DFT results

- monoclinic Cs2SiS3 (space group C2/m), +3% uniaxial strain along [100], other dimensions held: GGA-PBEsol calculated minimum vertical band gap 2.934 eV
- triclinic CaGe2O5: r²SCAN calculated minimum vertical band gap 3.381 eV
- monoclinic GaAl5P4As2 (space group Cm): GW (G0W0 from PBE) calculated minimum vertical band gap 2.389 eV
- SnSi5C6 (space group R3), -2% uniaxial strain along [0001]: HSE06@PBE calculated minimum vertical band gap 3.759 eV
- monoclinic C7H3IN4 (space group P21), at 3 GPa: GLLB-SC calculated minimum vertical band gap 3.384 eV
- orthorhombic PbSn2Se3 (space group Immm): mTASK calculated minimum vertical band gap 0.391 eV
- C2N2S3 (space group Pnma), at 8 GPa: r²SCAN+D3(BJ) calculated minimum vertical band gap 2.327 eV
- orthorhombic Ba2CdS3 (space group Pnma): r²SCAN+rVV10 calculated minimum vertical band gap 2.434 eV
- monoclinic Ba4Sr3MgSn4 (space group Pm): GW (G0W0 from r²SCAN) calculated minimum vertical band gap 0.548 eV
- trigonal InGa7Te2Se6 (space group P3m1), +2.4% biaxial strain in the (0001) plane, other dimensions held: HSE06+D3 calculated minimum vertical band gap 0.826 eV, strain energy 9.458 meV atom⁻¹, average in-plane stress (tensile positive) 2.346 GPa
- rhombohedral SrCaO2 (space group R-3m), -1% biaxial strain in the (0001) plane: HSE06 calculated minimum vertical band gap 5.194 eV, m_h* (harmonic average over directions) 0.838 m_0, strain energy 2.121 meV atom⁻¹, average in-plane stress (tensile positive) -2.381 GPa
- rhombohedral boron monoselenide (space group R-3m), at 2 GPa: HSE06+D3 calculated minimum vertical band gap 3.925 eV, m_h* (harmonic average over directions) 0.476 m_0
- triclinic CuAgAl2Te4 (space group P1), +3% biaxial strain in the (001) plane: HSE06 calculated minimum vertical band gap 0.715 eV, strain energy 12.80 meV atom⁻¹, average in-plane stress (tensile positive) 2.318 GPa
- monoclinic C2H6Hg2O6S2 (space group C2/c), at 3 GPa: MS0 calculated minimum vertical band gap 3.391 eV
- RbZn4As3 (space group P4/mmm): HSE06 calculated minimum vertical band gap 0.659 eV; vs experiment: band gap = 0.58 eV (polycrystal, Arrhenius fit of intrinsic resistivity above 595 K)
- GeBiSbTe4, nanosheet: HSE06 calculated minimum vertical band gap 0.815 eV